Within r²SCAN+U, GaLi$_3$MnMo$_2$NiO$_8$ [C222] is found to have an incompressibility of 151 GPa.

Within DFT (r2SCAN), BeN$_2$Si [P$\bar{4}$m2] is found to have an incompressibility of 247 GPa.

GdLa$_5$PuTh$_8$ [P3m1] was studied in DFT (r2SCAN), where its incompressibility equals 37 GPa.

Fe$_3$Sc$_2$V [P6$_3$/mmc] was studied in DFT (r2SCAN), where its incompressibility equals 98 GPa.

O$_4$RhV [Cmcm] was studied in DFT (r2SCAN), where its incompressibility equals 107 GPa.

InO$_4$Re [I4$_1$md] was studied in DFT (r2SCAN), where its incompressibility equals 217 GPa.

CuLuO$_3$ [P$\bar{1}$] was studied in r²SCAN+U, where its incompressibility equals 159 GPa.

As$_6$CoLa$_3$Pd$_5$Sr$_3$ [P31m] was studied in DFT (r2SCAN), where its incompressibility equals 80 GPa.

O$_4$ReRu [P2$_1$] was studied in DFT (r2SCAN), where its incompressibility equals 260 GPa.

BaCu [P6$_3$/mmc] was studied in DFT (r2SCAN), where its incompressibility equals 18 GPa.

Within DFT (r2SCAN), N$_5$P$_3$ [P2$_1$/c] is found to have an incompressibility of 80 GPa. As measured, N5P3 (Imm2) has a bulk modulus of 116 GPa (powder, synchrotron XRD in a diamond anvil cell to 32.6 GPa).

Within DFT-PBEsol, CrGe$_4$Mo [F222] is found to have an incompressibility of 160 GPa.